Lattice constant a: calculated and measured

### NdNi2Ge2 (I4/mmm)
| source | value | notes |
|---|---|---|
| DFT-PBEsol | 4.051 Å | calculated |
| DFT-PBE | 4.137 Å | calculated |
| lab | 4.115 Å | CeAl2Ga2 type |
| lab | 4.12 Å | powder X-ray diffraction |

### Y3Au2 (P4/mbm)
| source | value | notes |
|---|---|---|
| DFT-PBEsol | 8.046 Å | calculated |
| lab | 8.059 Å | 293 K, diffraction |

### RbBO2 (R-3c)
| source | value | notes |
|---|---|---|
| rVV10 | 13.25 Å | calculated |
| RPBE | 13.54 Å | calculated |
| DFT (LDA) | 12.93 Å | calculated |
| DFT-PBE | 13.29 Å | calculated |
| hybrid DFT (HSE06) | 13.18 Å | calculated |
| DFT (r2SCAN) | 13.18 Å | calculated |
| PBE0 | 13.2 Å | calculated |
| optB88-vdW | 13.24 Å | calculated |
| lab | 13.157 Å | 293 K, diffraction |

### TiRuP (P-62m)
| source | value | notes |
|---|---|---|
| DFT (r2SCAN) | 6.221 Å | calculated |
| DFT-PBEsol | 6.204 Å | calculated |
| lab | 6.325 Å | powder X-ray diffraction |
| lab | 6.303 Å | - |

### low-temperature Na2Ti3Cl8
| source | value | notes |
|---|---|---|
| DFT (r2SCAN) | 6.891 Å | calculated |
| lab | 6.991 Å | diffraction |

### CaIn2S4 (Fd-3m)
| source | value | notes |
|---|---|---|
| DFT (r2SCAN) | 11.16 Å | calculated |
| lab | 10.774 Å | spinel |
| lab | 10.8 Å | spinel structure |

### IrPb (P63/mmc)
| source | value | notes |
|---|---|---|
| DFT (r2SCAN) | 4.141 Å | calculated |
| lab | 3.993 Å | NiAs type, 298 K |
| lab | 3.99 Å | B8 |

### rock-salt AlN
| source | value | notes |
|---|---|---|
| DFT-PBE | 4.069 Å | calculated |
| hybrid DFT (HSE06) | 4.031 Å | calculated |
| DFT (r2SCAN) | 4.034 Å | calculated |
| DFT-PBEsol | 4.045 Å | calculated |
| lab | 4.045 Å | rock-salt (B1), X-ray powder diffraction |
| lab | 4.04 Å | rocksalt |

### InMnO3 (P63cm)
| source | value | notes |
|---|---|---|
| PBE+U | 6.007 Å | calculated |
| lab | 5.884 Å | hexagonal manganite, 300 K, neutron powder diffraction |

### Nb3Co3C (Fd-3m)
| source | value | notes |
|---|---|---|
| DFT-PBE | 11.35 Å | calculated |
| lab | 11.633 Å | eta (filled Ti2Ni type) |

### C15 EuPd2
| source | value | notes |
|---|---|---|
| DFT-PBEsol | 7.663 Å | calculated |
| lab | 7.763 Å | - |

### USi2 (I41/amd)
| source | value | notes |
|---|---|---|
| hybrid DFT (HSE06) | 3.933 Å | calculated |
| DFT (r2SCAN) | 3.865 Å | calculated |
| DFT (LDA) | 3.837 Å | calculated |
| PBE0 | 3.927 Å | calculated |
| B3LYP | 3.99 Å | calculated |
| r²SCAN0 | 3.96 Å | calculated |
| PBE+D3 | 3.857 Å | calculated |
| DFT-PBEsol | 3.849 Å | calculated |
| lab | 3.922 Å | diffraction |
| lab | 3.98 Å | X-ray diffraction |